First-principles data

compound; space group; functional; remark; result; lab value
Mo5B6(170); Cmmm; r2SCAN; -; vacuum work function 4.95 eV; -
Al(100) [Fm-3m]/BaZnF4(010) [Cmc21]; -; r2SCAN+rVV10; this method failed a lab check: work of separation; work of separation 0.351 J m-2; -
Zr2InN(0001) [P63/mmc]/CaO2H2(0001) [P-3m1]; -; r2SCAN+rVV10; -; "shortest interatomic distance across the interface 2.23 Å; interface dipole Δ 3.43 eV"; -
LiCl(100) [Fm-3m]/Cu2ZnGeS4(001) [I-42m]; -; r2SCAN+rVV10 with HSE06 band edges; -; "valence-band offset (film minus the substrate) -3.22 eV; conduction-band offset (film minus the substrate) 3.01 eV"; -
CaF2(110) [Fm-3m]/CdTe(110) [F-43m]; -; r2SCAN+rVV10; -; "work of separation 0.257 J m-2; shortest interatomic distance across the interface 2.26 Å; interface dipole Δ -1.23 eV"; -
TaNbCH; P3m1; r2SCAN; -; "−ΔE for reaction with Mg(s) 0.39 eV per Mg atom; first-step magnesium uptake by weight of starting material 1.7 %"; -
Mg2GeO4; Fd-3m; r2SCAN; -; atomic volume 10.0 Å^3/atom; volume = 10.01 Å³/atom (diffraction)
Hf3ZnN; Pm-3m; r2SCAN; -; incompressibility 164 GPa; -